DFT results

rVV10 predicts that Ge₄SSe₃ in Pm has a formation energy per atom of -0.30 eV/atom.
TPSS predicts that cadmium sulfide in P6₃/mmc has a calculated lowest direct band-gap energy E_dir of 0.912 eV. Measurements on CdS (hexagonal (wurtzite), P63mc) find a band gap of 2.44 eV (powder, UV-Vis diffuse reflectance).
PET-MAD-S 1.6 (machine-learned potential) gives wurtzite gallium phosphide in P6₃mc a G_VRH of 50.42 GPa, a Hill-averaged Young's modulus of 124.9 GPa, a stiffness matrix element C11 of 152.9 GPa, a stiffness matrix element C12 of 51.06 GPa, a stiffness matrix element C13 of 32.46 GPa and a stiffness matrix element C33 of 179.2 GPa. In experiments on GaP (F-43m), the shear modulus is 55.3 GPa (isotropic average of measured elastic constants) and the Young's modulus is 142 GPa.
PBEsol predicts that palladium(II) selenide in P4₂/m (uniaxial [100] strain of -2%) has a V/N of 19.4 Å3/atom. Experimentally, unstrained PdSe (P42/mbc) has a volume of 19.50 Å³/atom (153 K, diffraction).
PBE+D3(BJ) gives In₂AlGaSSe₃ in P3m1 (uniaxial [11̄00] strain of +1.6%) a ⟨ε⊥⟩ of -0.376 %.
CHGNet 0.3.0 (machine-learned potential) gives iron(II) oxide in Fm3̄m (uniaxial [111] strain of +3%) a V/N of 10.7 Å3/atom. In experiments on unstrained FeO (Fm-3m), the volume is 10.12 Å³/atom (298 K, diffraction).
PBE gives PbGeCO6 in P2 a cell parameter a of 4.841 Å, a lattice parameter b of 5.646 Å, a unit cell dimension c of 5.179 Å, a ρ_calc of 4.992 g/cm³, a mean distance to the closest neighbouring atom of 1.597 Å and a conventional unit cell angle β of 114.3 deg.
revTPSS gives CdZnTe₂ in P4̄m2 (biaxially strained by -1% in the (001) plane) a calculated lowest direct band-gap energy E_dir of 1.082 eV.
PET-OMat-S (machine-learned potential) gives V₂SSe₃ in P3m1 (remark: doubtful: it includes the strain energy of another functional's geometry) a formation energy per atom of -0.72 eV/atom.
PBE gives La₄S₅O in Cm a formation energy per atom of -2.38 eV/atom.
revPBE+D3 gives Ga₅AlAs₆ in Cm (biaxially strained by +1.5% in the (001) plane) a hole effective mass (harmonic mean over directions) of 0.070 m₀.
rev-vdW-DF2 predicts that Ge₂SbBiTe₅ in P3m1 has a formation energy per atom of -0.14 eV/atom.